Q: What does DFT (LDA) give for scandium diboride (ScB2) in P6/mmm (lattice parameters set to YB2 values)?
A: The calculated band gap is 0.00 eV.
When unstrained ScB2 (P6/mmm) is measured, the band gap is 0 eV (a metal, no gap).

Task: estimate the PW91 result for AlB2-type zirconium diboride in P6/mmm.
Answer: volume 10.2 Å³/atom
Experiment gives it a volume of 10.18 Å³/atom (diffraction).

Q: What does DFT-PBEsol give for Heusler HfPd2Al in Fm-3m?
A: The volume is 16.0 Å³/atom.

Q: What does AM05 give for BaCd2Sb2 in P-3m1?
A: The energy of formation is -0.54 eV/atom.

Q: What does PET-OMat-S (machine-learned potential) give for TiTa3C2 in P3m1 (remark: doubtful: the cell is unstable against strain in DFT)?
A: The shear modulus (Hill average) is 98.64 GPa, the Young's modulus (Hill average) is 255.5 GPa, the elastic constant C11 is 401.9 GPa, the elastic constant C12 is 107.3 GPa, the elastic constant C13 is 109.6 GPa and the elastic constant C33 is 412.0 GPa.

Q: What does DFT-PBEsol give for PdLi2O2 in Immm (-1.5% uniaxial deformation along [010])?
A: The mean electron mass is 0.82 m_e.

Q: What does PET-OMAD-S (machine-learned potential) give for antifluorite diiridium phosphide?
A: The bulk modulus is 290 GPa.
As measured, Ir2P (Fm-3m) has a bulk modulus of 306 GPa (cubic anti-fluorite (CaF2-type), 300 K, synchrotron powder XRD in diamond anvil cell).

Task: estimate the DFT-PBEsol result for CuZn in R-3m.
Answer: volume 12.4 Å³/atom
Experimentally, CuZn (Pm-3m) has a volume of 12.77 Å³/atom (diffraction).